Within HISS, Fe₂Ir₇MnNi₂ (Cmm2) is found to have a calculated electronic band gap of 0.0 eV.

Within PBEsol, Eu2Zn2GeSn (P-6m2) is found to have a minimum optical phonon frequency ω_min at the Γ point (imaginary modes negative) of -55.57 cm-1.

Within WC, GeTiV (I4/mmm) (remark: doubtful: it includes the strain energy of another functional's geometry) is found to have a formation energy from the elements of -0.6 eV atom⁻¹.

Ga₂PdPt₃Y₂ (P3m1) was studied in rev-vdW-DF2, where its density of states within about 0.2 eV of the Fermi energy equals 0.494 states/eV per atom.

Within LDA, Sn2Te3 (R-3m) (+3% biaxial strain in the (0001) plane) (remark: doubtful) is found to have a ΔE vs. the undeformed cell of 7.059 meV/atom.

Within PET-MAD-S 1.6+D3(BJ) (machine-learned potential), AlF₆K₃ (R3̄) is found to have an energy relative to the Fm3̄m phase of -13.37 meV/atom.

Within r2SCAN, Ca₃O₆Se (R3̄) is found to have an electron effective mass m* of 0.69 m₀.

Within OFR2, HfInNb₂ (P4/mmm) is found to have a density of states within about 0.2 eV of the Fermi energy of 0.942 states/eV per atom.

Cu₆InSn (P6̄m2) was studied in PBEsol, where its bulk modulus equals 128 GPa.

Within r2SCAN50, GeLi₂MnSe₄ (I4̄2m) (moments aligned in the same direction) is found to have a net spin moment of 0.6 μB per atom.

BrI₅Zr₂ (Amm2) was studied in r2SCAN+D3(BJ), where its formation energy from the elements equals -1.5 eV atom⁻¹.

O₄SbY (I4₁/amd) was studied in DD-r2SCANH, where its calculated minimum direct band gap equals 5.419 eV.

Al₅Ru₃Ti (Imm2) (at 2.5 GPa) was studied in r2SCAN, where its maximum distance from Ti to its first-shell neighbors equals 2.967 Å and its (V − V0)/V0 equals -1.746 %.

Within TPSS, BaCa2NP (P4/mmm) (at 1.5 GPa) is found to have a mean atomic volume of 24 Å³/atom.

Within HSE06+D3, AlBr₄Ga₃S₄ (Cm) (remark: doubtful) is found to have a harmonic average of the effective mass of holes over crystal directions of 1.240 m₀.

Rb2ScSbS4 (P2/m) was studied in PBEsol, where its electron effective mass m* equals 0.75 m₀.

Mg₃N₄SnSr (Cm) was studied in r2SCAN, where its bulk modulus equals 108 GPa.

As₄Ga₄SZn (R3m) was studied in PET-OMAD-S (machine-learned potential), where its G_Hill equals 36.54 GPa, its aggregate Young's modulus Y (VRH) equals 92.29 GPa, its second-order elastic constant C11 equals 121.9 GPa, its second-order elastic constant C12 equals 41.02 GPa, its second-order elastic constant C13 equals 32.01 GPa and its second-order elastic constant C33 equals 130.3 GPa.

F₆IrZn (P3̄1c) was studied in HISS (remark: doubtful), where its calculated electronic band gap equals 3.2 eV.

Within r2SCAN, AsMoPTa (Imm2) is found to have a density of states within about 0.2 eV of the Fermi energy of 0.357 states/eV per atom and an average electron speed at the Fermi level of 5.046 10⁵ m/s.

Within PBEsol, Ca₆OY₂ (Fm3̄m) (remark: without LO-TO splitting) is found to have a highest phonon wavenumber at q = 0 (without LO–TO splitting) of 219 cm-1.

Within MACE-MPA-0+D3(BJ) (machine-learned potential), As₃PSe₂Te₄ (Cm) (remark: without LO-TO splitting) is found to have a highest phonon wavenumber at q = 0 (without LO–TO splitting) of 248 cm-1.

Mn2Fe2PtNi3 (I4mm) was studied in LDA, where its net spin moment equals 1.1 μB per atom.

Within PBEsol, RuSeTeTi₆ (P6̄2c) is found to have a formation energy from the elements of -0.6 eV atom⁻¹.

Within PBEsol, As₂CdNa₄ (R3̄m) is found to have a mean atomic volume of 28 Å³/atom.

In experiments on unstrained Br6K2Te (P21/c), the optical gap is 2.17 eV (optical). Within GW (G₀W₀@r2SCAN), cubic Br₆K₂Te (ε = -3% along [001], all other strain components zero) is found to have a calculated electronic band gap of 3.3 eV.

NbS₂Se₂W (P3̄m1) was studied in r2SCAN+D3(BJ), where its mean atomic volume equals 20 Å³/atom.

Au₃Ni₃Sn₂ (Pm) (+0.8% (001) biaxial strain) was studied in vdW-DF-cx, where its density of states within about 0.2 eV of the Fermi energy equals 0.542 states/eV per atom.

Bi₂Ca₅OSe (P4/mmm) was studied in HSE06, where its calculated minimum direct band gap equals 1.581 eV.

C₄TaTiW₂ (P2/m) was studied in BEEF-vdW, where its formation energy from the elements equals -0.3 eV atom⁻¹.

Within rVV10, HfMoSe₄ (P3̄m1) is found to have a mean atomic volume of 23 Å³/atom.

AlCoSc₂ (P4/mmm) was studied in LDA, where its S-wave velocity of the polycrystalline material equals 3.080 km s⁻¹ and its θD^el equals 406.0 K.